Computed values

We ran DFT-PBEsol on cubic TiBaO3 (+1.6% biaxial strain parallel to (001)) and found that its volume is 12.9 Å^3/atom. In the lab, unstrained TiBaO3 (Pm-3m) shows a volume of 12.87 Å³/atom (diffraction).

We ran DFT-PBEsol on ordered chalcopyrite SnZnP2 (uniaxially strained by +1.5% along [001]) and found that its volume is 22.4 Å^3/atom.